Simulation summary

| Formula | Space group | Functional | Result | measured |
|---|---|---|---|---|
| Ce₃Ga₃Ge₂O₁₀S₃ | P6̄2c | vdW-DF2 | spin moment per Ce atom 0.93 Bohr magnetons | - |
| layered LiVO2 | R-3m | optB86b-vdW | unit-cell edge length a 2.838 Å; c-axis lattice parameter 14.774 Å | a = 2.84, c = 14.7 Å (α-NaFeO2 type) |
| K₃SmAs₂S₈ | C2/c | DFT (r2SCAN) | formation energy -1.1 eV/atom | - |
| double perovskite Ba₂CoWO₆ | - | PBE+D3 | average volume per atom 13 Å^3/atom | volume = 13.33 Å³/atom (diffraction) |